Calculated properties

Task: estimate the DFT-PBEsol result for NaGaSe2 (space group I-42d).
Answer: effective mass of electrons 0.20 mₑ

Task: estimate the PBE+D3(BJ) result for In2PAs (space group P-4m2) (+3% uniaxial strain along [100], other dimensions held).
Answer: elastic strain energy 7.231 meV per atom and applied uniaxial stress (σ > 0 for tension) 2.818 GPa

Task: estimate the vdW-DF result for a 2D sheet of SnBiScTe4 (remark: doubtful).
Answer: electron affinity 3.76 eV

Task: estimate the revTPSS result for ordered Sn0.5Ge0.5O2 (space group Pnc2) ((001) plane strained biaxially by -1.5%) (remark: doubtful).
Answer: orientationally averaged effective hole mass (harmonic average) 2.268 mₑ

Q: What does PBE+D3(BJ) give for ZnCl2 (space group R-3m)?
A: The lattice parameter a is 3.554 Å, the length of lattice vector c is 17.48 Å, the mass density is 3.550 g cm⁻³, the average nearest-neighbor distance is 2.469 Å, the minimum first-shell distance around Zn is 2.469 Å and the d_max from Zn to its first coordination shell is 2.469 Å.
In the lab, ZnCl2 (tetragonal) shows a density of 2.91 g/cm³ (298 K).

Q: What does MACE-MPA-0 (machine-learned potential) give for Sr2ScNbO6 (space group I4/m)?
A: The average volume per atom is 13.6 Å³/atom.

Q: What does revPBE give for alpha-WSi2 ((100) plane strained biaxially by -1%)?
A: The average volume per atom is 13.6 Å³/atom.
Measurements on unstrained WSi2 (I4/mmm) find a volume of 13.48 Å³/atom (diffraction).

Q: What does DFT (r2SCAN) give for LaYRu4Sb4 (space group C2/m) (+1.5% uniaxial deformation along [001])?
A: The theoretical energy band gap is 0.00 eV.

Q: What does DFT-PBEsol give for Ga2AlP3 (space group I-4m2) (+2% biaxial strain in (110), no Poisson relaxation)?
A: The average nearest-neighbor distance is 2.390 Å, the minimum first-shell distance around P is 2.388 Å and the d_max from P to its first coordination shell is 2.394 Å.

Task: estimate the DFT-PBEsol result for ordered Si0.25Ge0.75O2 (space group C2) (-2% uniaxial deformation along [010]).
Answer: theoretical energy band gap 3.75 eV

Q: What does MS2 give for LaNi2Sn2 (space group I4/mmm) (at 8 GPa)?
A: The average DOS within approximately ±0.2 eV of the Fermi level is 0.729 states/eV per atom.

Q: What does DFT-PBE give for ordered Mg0.25Cd0.25Zn0.5Te (space group Pm) (-2.25% biaxial strain in (001), no Poisson relaxation)?
A: The orientationally averaged effective hole mass (harmonic average) is 0.238 mₑ, the elastic strain energy is 10.05 meV per atom and the mean biaxial stress (tension positive) is -2.211 GPa.